DFT results

## Sr<sub>5</sub>Si<sub>2</sub>Se (space group P4/mmm), neutral V<sub>Si</sub> center, 32-atom cell
AM05 results
density of electronic states g(E) within roughly 0.4 eV on either side of the Fermi level: 0.515 states/eV per atom

## Na<sub>2</sub>IrO<sub>3</sub> (sodium iridate) (space group C2/m)
DFT-PBEsol results
density of electronic states g(E) within roughly 0.4 eV on either side of the Fermi level: 0.471 states/eV per atom
degree of spin polarisation around E<sub>F</sub>: -43.55 %
maximum site-projected spin moment: 0.457 Bohr magnetons
experimental value: ordered moment 0.22 μB (single crystal, for Ir, single-crystal neutron diffraction)

## Hf<sub>2</sub>ZrTi<sub>2</sub>N<sub>5</sub> (space group I4/mmm), O<sub>N</sub> center (next to 4 Hf, 1 Ti and 1 Zr), 4% O
DFT-PBE results
density of electronic states g(E) within roughly 0.4 eV on either side of the Fermi level: 0.383 states/eV per atom

## AlB2-type zirconium diboride
optB88-vdW results
density of electronic states g(E) within roughly 0.4 eV on either side of the Fermi level: 0.097 states/eV per atom

## SnSiGe<sub>2</sub> (space group P3m1), neutral V<sub>Sn</sub> center, 36-atom cell
revPBE results
density of electronic states g(E) within roughly 0.4 eV on either side of the Fermi level: 0.201 states/eV per atom

## InBAs<sub>2</sub> (space group P3m1), neutral V<sub>As</sub> center (3-fold site), 36-atom cell
DFT-PBEsol results
density of electronic states g(E) within roughly 0.4 eV on either side of the Fermi level: 0.203 states/eV per atom

## IrPtSi2 (space group Cm)
DFT-PBEsol results
density of electronic states g(E) within roughly 0.4 eV on either side of the Fermi level: 0.156 states/eV per atom

## Ti2NbCN2 (space group P-3m1)
DFT-PBE results
density of electronic states g(E) within roughly 0.4 eV on either side of the Fermi level: 0.384 states/eV per atom
arithmetic mean of the Voigt and Reuss shear moduli: 175.6 GPa
E<sub>VRH</sub>: 435.4 GPa
C<sub>11</sub>: 500.2 GPa
C<sub>12</sub>: 143.4 GPa
C<sub>13</sub>: 186.5 GPa

## WN (tungsten mononitride) (space group P3m1), neutral B<sub>i</sub> center, under +1% of biaxial strain in the (0001) plane, 36-atom cell
rev-vdW-DF2 results
density of electronic states g(E) within roughly 0.4 eV on either side of the Fermi level: 0.437 states/eV per atom

## Al<sub>3</sub>In (space group R-3m), Pb<sub>In</sub> center, under -1.5% of biaxial strain in the (111) plane, 1 in 9
DFT (LDA) results
density of electronic states g(E) within roughly 0.4 eV on either side of the Fermi level: 0.430 states/eV per atom

## BaHfAl4 (space group R3m), neutral Ba interstitial, under +1% of biaxial strain in the (111) plane, 24-atom cell
DFT-r2SCAN results
density of electronic states g(E) within roughly 0.4 eV on either side of the Fermi level: 0.505 states/eV per atom

## Sn<sub>2</sub>S<sub>3</sub>Te (space group P3m1), neutral Te<sub>Sn</sub> center (next to 3 S and 3 Te), 24-atom cell
DFT (LDA) results
remark: doubtful
density of electronic states g(E) within roughly 0.4 eV on either side of the Fermi level: 0.233 states/eV per atom

## GaGe<sub>2</sub>SbTe<sub>5</sub> (space group P3m1)
DFT-PBE results
density of electronic states g(E) within roughly 0.4 eV on either side of the Fermi level: 0.340 states/eV per atom

## hexagonal vanadium disilicide, Ge<sub>Si</sub> center, 5.56% Ge
TPSS results
density of electronic states g(E) within roughly 0.4 eV on either side of the Fermi level: 0.461 states/eV per atom

## Se (selenium) (space group Pbam), I<sub>Se</sub> center, 6.25% I
r2SCAN+D3(BJ) results
density of electronic states g(E) within roughly 0.4 eV on either side of the Fermi level: 0.464 states/eV per atom

## Ti<sub>8</sub>Si<sub>7</sub>Ge (space group P2/m), neutral V<sub>Ti</sub> center (next to 8 Si and 4 Ti), 32-atom cell
DFT-PBE results
density of electronic states g(E) within roughly 0.4 eV on either side of the Fermi level: 0.667 states/eV per atom

## VNbCN (space group P3m1), neutral v<sub>Nb</sub> center, under -1.5% of biaxial strain in the (0001) plane, 36-atom cell
DFT-PBEsol results
density of electronic states g(E) within roughly 0.4 eV on either side of the Fermi level: 0.441 states/eV per atom

## BiSb<sub>3</sub>Te<sub>6</sub> (space group Cm), neutral V<sub>Te</sub> center (next to 2 Bi), 30-atom cell
PBE+rVV10L results
remark: doubtful: the average over energy may be far from the value at the Fermi level itself, and can even change the other way
density of electronic states g(E) within roughly 0.4 eV on either side of the Fermi level: 0.186 states/eV per atom

## RhNiAs (space group P4/nmm), Zn substituting for As, 12.5% Zn
DFT-PBEsol results
remark: doubtful
density of electronic states g(E) within roughly 0.4 eV on either side of the Fermi level: 0.459 states/eV per atom

## CsRb<sub>3</sub>Au<sub>7</sub>Sn<sub>2</sub> (space group R3m)
DFT-r2SCAN results
density of electronic states g(E) within roughly 0.4 eV on either side of the Fermi level: 0.254 states/eV per atom
Cs<sub>4</sub>Au<sub>7</sub>Sn<sub>2</sub>–Rb<sub>4</sub>Au<sub>7</sub>Sn<sub>2</sub> mixing energy (R-3m endmembers as reference): 1.411 meV atom⁻¹

## Hf2Ta2NbC5 (space group C2/m)
rev-vdW-DF2 results
density of electronic states g(E) within roughly 0.4 eV on either side of the Fermi level: 0.290 states/eV per atom

## φ-AgIn<sub>2</sub> (space group I4/mcm), neutral In<sub>Ag</sub> center, 24-atom cell
DFT-r2SCAN results
density of electronic states g(E) within roughly 0.4 eV on either side of the Fermi level: 0.385 states/eV per atom

## face-centered cubic ruthenium, Pt<sub>Ru</sub> center, 1 in 27
DFT-r2SCAN results
density of electronic states g(E) within roughly 0.4 eV on either side of the Fermi level: 0.985 states/eV per atom

## CdGe<sub>3</sub>S<sub>4</sub> (space group R3m)
DFT-PBE results
remark: doubtful
density of electronic states g(E) within roughly 0.4 eV on either side of the Fermi level: 0.052 states/eV per atom